Simulation summary

Compound & Symmetry & System & Theory & Result & observed \\
\hline
SrPdAg$_{4}$ & P$\bar{6}$m2 & Pd-site Zn ($\mathrm{Zn_{Pd}}$), sublattice concentration 1/6 & r²SCAN & lattice constant a 5.633 Å; lattice constant c 4.558 Å; mean distance from the doped site to its 6 nearest neighbours 2.769 Å; change in volume per atom 0.258 % & - \\
NaBeAs & P63/mmc & - & r²SCAN & lattice constant a 3.814 Å; lattice constant c 8.888 Å & a = 3.82, c = 8.948 Å (single crystal, powder and single-crystal diffraction) \\
Cs$_{2}$GeI$_{4}$ & I4/mmm & - & HSE06 & lattice constant a 5.911 Å; lattice constant c 19.30 Å; density 4.167 g/cm³; mean distance to the nearest neighbour 3.246 Å; shortest distance between two atoms 2.956 Å & - \\
Cd$_{3}$S$_{2}$Te & Cm & - & r²SCAN & lattice constant a 15.97 Å; lattice constant b 4.326 Å; lattice constant c 10.22 Å & - \\
ordered BaSe$_{1.5}$S$_{0.5}$ & P1 & S-site N ($\mathrm{N_{S}}$), 25% N substitution & HSE06 & lattice constant a 4.940 Å; lattice constant b 5.362 Å; lattice constant c 8.570 Å; mean distance from the doped site to its nearest neighbour 1.825 Å; change in volume per atom -1.012 % & - \\
NbW$_{2}$S$_{3}$Te$_{3}$ & Cm & - & r²SCAN+rVV10 & lattice constant a 13.69 Å; lattice constant b 3.419 Å; lattice constant c 10.49 Å & - \\
antiperovskite Cr3GaN & Pm-3m & P substituting for N, 1 in 8 & r²SCAN & lattice constant a 3.841 Å; mean distance from the doped site to its 6 nearest neighbours 2.070 Å; change in volume per atom 3.756 % & - \\
gamma-Ba$_{4}$Ta$_{2}$O$_{9}$ & P6$_{3}$/m & O-site S ($\mathrm{S_{O}}$) (5-fold site), sublattice concentration 1/18 & HSE06 & lattice constant a 6.220 Å; lattice constant c 16.11 Å; mean distance from the doped site to its 2 nearest neighbours 2.657 Å; change in volume per atom 2.022 % & - \\